Calculated properties

r²SCAN+U gives magnetoplumbite-type strontium hexaferrite a volume of 11 Å³/atom. In the lab, SrFe12O19 (P63/mmc) shows a volume of 10.39 Å³/atom (diffraction).
DFT (r2SCAN) gives BiInAl2S6 (bismuth indium aluminum sulfide) (C2/c, No. 15) a volume of 23 Å³/atom.
r²SCAN+U gives CaCo3O13P3 (P2_1/m, No. 11) a volume of 12 Å³/atom.
DFT (r2SCAN) predicts that intermetallic Y2Sc5Ni2 (Cmce, No. 64) has a volume of 23 Å³/atom.
DFT (r2SCAN) gives intermetallic Sr2Pd3In5 (Cmc2_1, No. 36) a volume of 23 Å³/atom.